Simulation summary

rhodium germanide (Pnma, no. 62)
functional: PBE0
a-axis lattice constant: 5.671 Å
cell length b: 3.229 Å
unit-cell parameter c: 6.467 Å
experiment: a = 5.7, b = 3.25, c = 6.48 Å (diffraction, on the paper's own axes)

lanthanum silver antimonide (LaAgSb₂) (P4/nmm, no. 129)
functional: DFT-r2SCAN
mean atomic volume: 26.9 Å3/atom

orthoferrite SmFeO3 (Pnma)
functional: PBE0
ΔEf: -2.75 eV per atom
experiment: formation enthalpy -1367 kJ/mol (compiled experimental thermochemistry)

cesium bismuth selenide (CsBi₃Se₅) (Pnma, no. 62)
functional: BEEF-vdW
ΔEf: -0.61 eV per atom